Simulation summary

r2SCAN0 run on cubic ZnSc2O4 (space group Fd-3m) finished: calculated minimum direct energy gap = 6.10 eV, calculated density = 4.43 g/cm^3, formation energy ΔE_cp relative to the most competing phases = 38 meV/atom
r2SCAN+rVV10 run on orthorhombic La2SnOS4 (space group Pbam) finished: calculated minimum direct energy gap = 1.47 eV
HSE06 run on rhombohedral Mn3MoO6 (space group R3) finished: calculated minimum direct energy gap = 2.34 eV, calculated density = 5.19 g/cm^3, formation energy ΔE_cp relative to the most competing phases = 49 meV/atom
HSEsol run on cesium silver bismuth bromide double perovskite finished: calculated minimum direct energy gap = 3.14 eV, calculated E_g^SOC = 1.68 eV, calculated density = 5.02 g/cm^3, formation energy ΔE_cp relative to the most competing phases = -6 meV/atom; vs measured: band gap = 1.95 eV (double perovskite, single crystal, indirect); Cs2AgBiBr6 (Fm-3m): smallest direct gap = 2.5 eV (film, optical absorption)
HSE06 run on monoclinic SrTiV2O8 (space group C2/m) finished: calculated minimum direct energy gap = 3.90 eV, calculated E_g^SOC = 3.82 eV
HSE06 run on wurtzite InN (space group P63mc) finished: calculated minimum direct energy gap = 0.71 eV, calculated density = 6.93 g/cm^3; vs measured: band gap = 0.7 eV (wurtzite, 298 K, approximate), density = 6.8 g/cm³ (298 K)
HSE06 run on rhombohedral Ni3TeO6 (nickel orthotellurate) (space group R3) finished: calculated minimum direct energy gap = 3.61 eV, calculated density = 6.40 g/cm^3, formation energy ΔE_cp relative to the most competing phases = -44 meV/atom; vs measured: optical gap = 2.6 eV (roughly, the onset of strong interband transitions, at 4.2 and 300 K, from optical transmittance, on a single crystal)
HSE06 run on triclinic SnGeO2F4 (space group P-1) finished: calculated minimum direct energy gap = 4.21 eV, calculated E_g^SOC = 4.04 eV
HSE06 run on InGaAl2Te6 (space group P1) finished: calculated minimum direct energy gap = 1.86 eV, calculated E_g^SOC = 1.36 eV, calculated density = 4.96 g/cm^3, formation energy ΔE_cp relative to the most competing phases = 11 meV/atom
HSE06 run on NiAs-type barium oxide finished: calculated minimum direct energy gap = 3.84 eV, calculated density = 6.23 g/cm^3, formation energy ΔE_cp relative to the most competing phases = 23 meV/atom; vs measured: BaO (Fm-3m): density = 5.992 g/cm³; BaO (NaCl type, Fm-3m): smallest direct gap = 3.98 eV (single crystal, 2 K, direct gap at X point)
r2SCAN run on Sr2HfSiO6 (space group Fm-3m) finished: calculated minimum direct energy gap = 4.91 eV
r2SCAN+rVV10 run on orthorhombic MgB12C2 (space group Imma) finished: calculated minimum direct energy gap = 2.58 eV
HSE06 run on tetragonal KBa2O(PO4) (space group I4/mcm) finished: calculated minimum direct energy gap = 4.49 eV, calculated E_g^SOC = 4.47 eV
r2SCAN run on LiBa2AlO4 (space group Cmc21) finished: calculated minimum direct energy gap = 4.55 eV
HSE06 run on orthorhombic In2AlN3 (space group Cmc21) finished: calculated minimum direct energy gap = 2.06 eV
HSE06 run on monoclinic Nd3Si6N11 (space group P21/c) (remark: 4f levels left out) finished: calculated minimum direct energy gap = 3.67 eV
HSE06 run on rhombohedral LiY2SbO6 (space group R3) finished: calculated minimum direct energy gap = 5.94 eV
HSE06 run on hexagonal RaGa4O7 (space group P63/m) finished: calculated minimum direct energy gap = 4.69 eV
PBE0 run on double perovskite Ba2ScTaO6 (space group Fm-3m) finished: calculated minimum direct energy gap = 5.45 eV, calculated density = 7.13 g/cm^3, formation energy ΔE_cp relative to the most competing phases = -91 meV/atom; vs measured: band gap = 4.66 eV (powder, diffuse reflectance)
HSE06 run on tetragonal potassium hexafluoroantimonate (space group P42/mcm) finished: calculated minimum direct energy gap = 7.66 eV
HSEsol run on monoclinic Na2HgSiO4 (space group Pc) finished: calculated minimum direct energy gap = 3.24 eV, calculated E_g^SOC = 3.13 eV, calculated density = 5.12 g/cm^3, formation energy ΔE_cp relative to the most competing phases = 28 meV/atom
HSE06 run on rhombohedral Zn2Ti3O8 (space group R-3m) finished: calculated minimum direct energy gap = 4.02 eV, calculated density = 4.76 g/cm^3, formation energy ΔE_cp relative to the most competing phases = 68 meV/atom; vs measured: ZnTi1.5O4 (alloy, spinel, Fd-3m): density = 4.52 g/cm³ (X-ray density)
HSE06 run on tetragonal PdSe (palladium(II) selenide) (space group P42/m) finished: calculated minimum direct energy gap = 0.69 eV, calculated E_g^SOC = 0.28 eV; vs measured: band gap = 0.2 eV (thermal gap)
HSE06 run on CdGeN2 (space group Pna21) finished: calculated minimum direct energy gap = 2.31 eV, calculated E_g^SOC = 2.31 eV